Computed values

DFT (LDA) gives Cr1 Ga4 (No. 229) an electronic density of states near the Fermi level (within about 0.4 eV) of 0.135 states/eV per atom.
DFT-PBEsol gives Ge1 O6 Si2 (No. 21) (+1% axial strain in the [100] direction) a mean atomic volume of 14.7 Å³ per atom.
SevenNet-l3i5 (machine-learned potential) predicts that Li2 Nb1 O6 Ta1 (No. 146) (biaxially strained by +0.75% in the (0001) plane) has a strain energy per atom of 1.188 meV per atom and an average in-plane stress (tensile positive) of 2.164 GPa.
DFT-PBE predicts that B3 Co1 W3 (No. 63) has an a-axis length of 3.186 Å, a unit-cell parameter b of 8.461 Å and a lattice parameter c of 10.79 Å. Measurements on it find a = 3.173, b = 8.422, c = 10.728 Å (on the paper's own axes).
PET-OMat-S+D3(BJ) (machine-learned potential) predicts that Hf3 N8 Si3 (No. 174) has a G_H of 40.03 GPa, a Hill-averaged Young's modulus of 109.8 GPa, a second-order elastic constant C11 of 186.4 GPa, a second-order elastic constant C12 of 138.9 GPa, a second-order elastic constant C13 of 81.08 GPa and a second-order elastic constant C33 of 318.6 GPa.
PBE+U gives Mn1 N1 Na1 O4 (No. 62) an enthalpy of formation of -1.25 eV/atom.
rev-vdW-DF2 predicts that Mo3 Se8 Sn1 (No. 44) has an enthalpy of formation of -0.36 eV/atom.
HSE06@PBE gives zinc-blende BeTe a calculated minimum direct band gap of 4.438 eV. In experiments on BeTe (F-43m), the smallest direct gap is 4.2 eV.
rev-vdW-DF2 predicts that h-BN (+1.6% axial strain in the [11-20] direction) (remark: doubtful) has a reciprocal of the direction-averaged inverse hole effective mass of 0.978 m_0.
r2SCAN+D3(BJ) gives CaMg2Bi2 (P-3m1) a calculated minimum direct band gap of 1.164 eV.
DFT-PBEsol gives Ge1 N8 Si5 (No. 9) (biaxially strained by +1% in the (001) plane) a mean atomic volume of 11.0 Å³ per atom.
DFT-r2SCAN gives Ni1 Rh1 Ru1 (No. 156) (keeping the RuCoNi lattice) an electronic density of states near the Fermi level (within about 0.2 eV) of 1.290 states/eV per atom and a Fermi-surface average of v_F of 3.817 10⁵ m/s.